compound; symmetry; case; functional; remark; calculated band gap [eV]; lab value
Pd4 Te1; Fdd2; (010) face, slab thickness = 13.2 Å; vdW-DF-cx; -; 0.00; -
MgPd8; I4/mmm; (100) surface, 8.2 Å film; SCAN+rVV10; -; 0.00; -
CoPtCu2; P4mm; (110) surface, 5.6 Å film; PBEsol; -; 0.00; -
Cd1 Li2 S1 Se2 Si1 Te1; Cm; -; EV93; -; 2.24; -
La2 Mg1 Nb1 O6; R-3; -; HSE06; -; 0.00; -
Li1 Pb1 Yb1; P-6m2; -; SOGGA; 4f levels left out; 0.00; -
N1 Sc2 Sn1; P63/mmc; -; LDA; -; 0.00; -
Ir4Ni; R-3m; (0001) surface, 10.7 Å film; PBEsol; -; 0.00; -
ZnTiN2 (zinc titanium nitride); Pna21; (010) face, slab thickness = 16.2 Å; HSE06; -; 2.98; -
Sr2PbSn3Se9; C2; -; HSE06; -; 0.00; -
Hf2NiCu3Ga2; P3m1; (11-20) surface, 6.2 Å film; HSEsol; -; 0.00; -
ordered Cd0.25Zn0.75Se0.5Te0.5; Cm; -; HSE06; -; 1.50; -
Be1 Cd4 Te5; Imm2; -; HSE06; -; 1.79; -
Al2 Co1 Cu2; Fmmm; -; PBEsol; -; 0.00; -
FrAt (francium astatide); Pm-3m; (110) face, slab thickness = 16.5 Å; HSE06; -; 3.25; -
Co3 Ge1 Ni1 Si1; Pmn21; (100) face, slab thickness = 7.4 Å; SOGGA; -; 0.00; -
As2 Au5 Ba2 Sb1; P-4m2; -; HSE06; -; 0.00; -
F2 H1 Tl1; I4/mcm; (100) face, slab thickness = 14.6 Å; HSE06; -; 4.93; -
VW2CN2; P-6m2; -; v2-sregTM; -; 0.00; -
Ni3AgSn2Bi; Cm; -; PBEsol; -; 0.00; -
Au2 Ga1 Mg3 Y3; P-62m; (10-10) face, slab thickness = 19.7 Å; r2SCAN+SOC; -; 0.00; -
Mg1 Ni2 Si2; I4/mmm; -; PBEsol+DMFT; -; 0.00; -
C1 N3 Zr4; P-3m1; (11-20) face, slab thickness = 8.0 Å; r2SCAN; -; 0.00; -
perovskite calcium iridate; -; -; HISS; -; 0.00; CaIrO3 (post-perovskite, Cmcm): band gap = 0.34 eV (resistivity)
B1 Ga1 N1 P1; C2/m; two-dimensional crystal, thickness 1 layer; HISS+SOC; -; 2.60; -
ordered Ba0.5Sr0.5Te; R-3m; (10-10) face, slab thickness = 8.3 Å; HSE03; -; 1.24; -
Ti5Se4; I4/m; -; LAK; -; 0.00; -
As2 Ca2 Pt1; -; (001) surface slab, ≈10-Å-thick layer with the outermost As substituted by Bi, indices in the ordered crystal's lattice basis; HSE06; -; 0.00; -
Mg4 Nb1 Rh5; P4/mmm; (101) face, slab thickness = 12.2 Å; OFR2; -; 0.00; -
Pt1 S4 Se2 Sn2; Cm; two-dimensional crystal, 2-layer stack; HSE06+D3; -; 1.81; -
Mg2 O3 Zn1; Cmc21; (100) face, slab thickness = 9.8 Å; TASK; -; 4.44; -
Sc2CoSiGe; C2/m; (010) surface, 7.8 Å film; r2SCAN+rVV10; -; 0.00; -